PtPr (Pnma, no. 62) / revPBE / formation energy per atom: -1.1 eV per atom; vs measured: PtPr (Cmcm): formation enthalpy = -206.9 kJ/mol (298 K, high temperature calorimetry)
Er (P63/mmc) / PBE+D3 / a-axis lattice constant: 3.534 Å / c: 5.483 Å; vs measured: a = 3.559, c = 5.592 Å
orthorhombic cesium lead bromide / r²SCAN+rVV10 / formation energy per atom: -1.5 eV per atom
auricupride (AuCu₃) / r²SCAN+D3 / longitudinal wave velocity vl: 4.44 km s⁻¹ / transverse speed of sound: 2.13 km s⁻¹ / Debye temp.: 301 K; vs measured: Debye temperature = 285 K (calorimetric, low-temperature limit)
B2 cesium chloride / B3LYP / elastic stiffness coefficient c33: 31.6 GPa / elastic stiffness coefficient c44: 3.9 GPa / elastic stiffness coefficient c66: 3.9 GPa; vs measured: C44 = 8.04 GPa (CsCl type, single crystal, 298 K)
BaLa2In2Se7 (Pbam) / hybrid DFT (HSE06) / mean atomic volume: 28 Å³/atom
titanium tin carbide MAX phase / vdW-DF-cx / bulk modulus K: 147 GPa; vs measured: bulk modulus = 152 GPa (211 MAX phase, hexagonal, powder, 300 K, high-pressure synchrotron XRD in DAC)
indium fluoride (InF₃) (R3̄c, no. 167), r²SCAN-relaxed geometry / RPA (remark: from fcc In) / formation energy per atom: -2.7 eV per atom; vs measured: formation enthalpy = -1189 kJ/mol, or -3.081 eV/atom
holmium manganite (HoMnO₃) (P6₃cm, no. 185) / PBE+U (remark: 4f levels left out) / calculated bandgap energy: 0.0 eV; vs measured: optical gap = 1.35 eV (powder, absorption edge)
Au₂Zr (I4/mmm, no. 139) / PBE0 / a-axis lattice constant: 3.569 Å / c: 8.789 Å; vs measured: a = 3.53 Å (MoSi2 type)
Co₂Na₇O₆ (C2/c, no. 15) / BEEF-vdW (remark: in its own antiferromagnetic order) / net magnetization: 0.0 Bohr magnetons per atom
cubic cesium silver antimony chloride / BEEF-vdW / formation energy per atom: -1.5 eV per atom
Li2TiGeO5 (P4/nmm) / r²SCANh (remark: of the electrons alone, at long wavelengths) / refr. index: 1.83 / birefringence: 0.0676
rutile-type manganese(II) fluoride / vdW-DF2 / bulk modulus K: 84 GPa; vs measured: bulk modulus = 89 GPa (rutile, ultrasonic)
orthorhombic SiS2 (Ibam) / OFR2 / mean atomic volume: 25 Å³/atom; vs measured: volume = 24.96 Å³/atom (diffraction)
Pb₄B₂O₁₀S (P2₁/c, no. 14) / r²SCAN, corrected for spin-orbit coupling / formation energy per atom: -1.7 eV per atom
Sc₂CdS₄ (Fd3̄m, no. 227) / PBE0 / a-axis lattice constant: 10.770 Å; vs measured: a = 10.733 Å (spinel)
β-lead fluoride / hybrid DFT (HSE06) / highest Γ-point phonon frequency including LO-TO splitting: 324 cm⁻¹ / zone-center LO phonon frequency: 324 cm⁻¹; vs measured: zone-centre LO phonon = 337.5 cm⁻¹ (fluorite, F1u mode, infrared)
NdVO4 (I41/amd) / HSEsol / a-axis lattice constant: 7.297 Å / c: 6.367 Å; vs measured: a = 7.329, c = 6.436 Å (zircon)
YbNaP₂S₆ (P1̄, no. 2) / PBE0 / formation energy per atom: -0.9 eV per atom
Cr5Si3 (I4/mcm) / r²SCANh / spin moment per Cr atom: 2.98 Bohr magnetons / spin moment per Si atom: 0.02 Bohr magnetons
rock-salt lithium hydride / PBE+D3 / calculated bandgap energy: 2.9 eV
rock-salt BaTe (Fm-3m), on the r2SCAN+rVV10 structure / B3LYP / calculated bandgap energy: 2.8 eV
antimony pentoxide (Sb₂O₅) (C2/c, no. 15) / DFT (PBEsol) / formation energy per atom: -1.3 eV per atom; vs measured: formation enthalpy = -232 kcal/mol (298 K)